Calculated properties

GW (G0W0@r2SCAN) gives As2Te2S (space group R-3m) (start: r²SCAN) a calculated electronic band gap of 0.75 eV.
the study of adsorption in HSE06+D4 (starting from r2SCAN's structures) predicts that Y5Ge4(010) surface (space group Cmce) has an oxygen adsorption energy E_ads at the HSE06-D4 level of -3.768 eV.
r2SCAN gives YPdAg2(111) surface (space group I4/mmm) a vacuum work function of 3.78 eV.
r2SCAN gives a chlorine interstitial defect (Cl_{i}) in ScHf3N4 (space group Pm-3m) a Cl-induced change in net cell magnetic moment (one atom added) of 0.00 μ_B.
r2SCAN+rVV10 gives the (110) surface of MgRu2Sb (space group Fm-3m) a specific surface energy of 2.00 J m-2.
r2SCAN gives AgPd5Te8(111) surface (space group F-43m) a specific surface energy of 0.39 J m-2.
r2SCAN+rVV10 predicts that rhombohedral perovskite potassium niobate(10-11) surface (remark: may be polar) has a specific surface energy of 1.11 J m-2.
PBEsol gives Hf4NiGe4(112) surface (space group C2/m) (spin polarization neglected) a specific surface energy of 1.63 J m-2.
r2SCAN+rVV10 predicts that Na6ZnO4(11-20) surface (space group P63mc) has a specific surface energy of 0.71 J m-2.
r2SCAN predicts that the (01-11) surface of Na2Ag4In3 (space group P-3m1) has a specific surface energy of 0.50 J m-2.
r2SCAN+rVV10 predicts that Li3Ni4SbO8 (space group C2/m) has an interband spacing to the next-higher band at the electron band edge of 1.03 eV, a minimum splitting between the top two valence bands near the VBM of 0.00 eV, a mh* along the lightest direction of 1.17 m_e, a largest principal effective mass of holes of 4.17 m_e, a magnitude of the exchange splitting of the valence band edge of 0.35 eV and a separation ΔE between the top valence band and the next lower band at the hole band edge of 0.05 eV.
r2SCANh gives SrPb15Tm8Sb8O48 (space group P1) (spin polarization neglected) a heat of formation of -2.15 eV per atom.
RPBE predicts that Mg6Pt5Zn (space group P2/m) has an energy of adsorption of CO (GGA-RPBE) of -0.953 eV.
r2SCAN+U predicts that CuV(PO4)2 (space group P21/m) has a ρ of 3.75 g cm⁻³ and an energy relative to competing phases of 33 meV atom⁻¹.
r2SCAN+rVV10 gives CaMg2Pt (space group Cmcm) a bulk modulus of 54 GPa.
r2SCAN predicts that the (111) surface of Ru2IrB2 (space group P4/mbm) has a vacuum work function of 5.19 eV.
r2SCAN+rVV10 predicts that Nb3S5 (space group P1) has a net magnetic moment μ of 0.00 μB per atom.
r2SCAN+rVV10 gives Tl2Hf(BO3)2(0001) surface (space group R-3m) an EA (semi-local DFT) of 1.22 eV and an ionisation energy I at the semilocal level of 5.19 eV.
BEEF-vdW, on RPBE's structures gives bcc tungsten(110) surface (slab: large) an adsorption energy ΔE_ads of CO calculated with the BEEF-vdW functional of -1.66 eV.
r2SCAN predicts that Fe2Co(103) surface (space group I4/mmm) has a r²SCAN ΔE_ads(O) of -1.097 eV.
In the lab, GaSe (P63mc) shows a band gap of 3.5 eV (film, 1 layer, 77 K, scanning tunnelling spectroscopy). r2SCAN+rVV10 gives delta-GaSe (space group P63mc) a calculated smallest direct gap of 1.44 eV.
r2SCAN predicts that CaCuF4 (space group I4/mcm) has an elongation of the equilibrium morphology of 1.06, a particle flatness (Wulff model) of 1, a percentage area of the main crystallographic form in the equilibrium habit of 41 %, a Wulff-averaged surface energy of 0.67 J m-2, a formation energy of a 5 nm nanoparticle of -2.994 eV per atom and a sphericity of the equilibrium crystal shape of 0.94.
r2SCAN+rVV10 predicts that the neutral copper vacancy (V_{Cu}) in stannite CuZn2GaS4 has a net moment change per monovacancy (ΔM_vac) of 0.00 μ_B.
r2SCAN gives Nb2Si (space group I4/mcm) a heat of formation of -0.63 eV per atom.
r2SCAN gives zircon-type lutetium orthovanadate an electronic dielectric permittivity εel (r2SCAN meta-GGA) of 4.14.
r2SCAN+rVV10 gives HfZrS6 (space group Pm) a heat of formation of -1.42 eV per atom.
r2SCAN+rVV10 gives Ba2GeSe4 (space group P21/m) a ρ of 5.13 g cm⁻³, an energy relative to competing phases of -47 meV atom⁻¹ and a cohesive energy of the solid of 4.36 eV per atom.
r2SCAN predicts that YMn2Ge2(001) surface (space group I4/mmm) has a vacuum work function of 3.13 eV.
r2SCAN+rVV10 predicts that CaY2Pd2 (space group R-3) (spin polarization neglected) has a rigidity modulus of 16.6 GPa and a Young's modulus E of 45.8 GPa.
r2SCAN+rVV10, Reuss's bound at 300 K predicts that ZrNb3C4 (space group R-3m) has a BR (300 K, r2SCAN) of 284.9 GPa.
r2SCAN gives Cu3PSe2S2 (space group Pmn21) a heat of formation of -0.27 eV per atom.
a learned potential, harmonic, on a structure that the potential relaxed and DFT didn't predicts that LiSi3P3 (space group Pbam) has a lowest zone-center optical phonon frequency (MLIP, imaginary shown as negative) of 42 cm⁻¹, a highest zone-centre mode wavenumber from an ML force field neglecting LO/TO splitting of 535 cm⁻¹, a lowest vibrational wavenumber among modes that double the unit cell (machine-learned force field, negative when imaginary) of 28 cm⁻¹, a frequency of the most unstable phonon mode with a machine-learned interatomic potential (negative, or 0 if all modes are stable) of 0 cm⁻¹, a highest phonon frequency from a machine-learned interatomic potential of 538 cm⁻¹ and a mean phonon frequency ⟨ω⟩ (MLIP) of 305 cm⁻¹.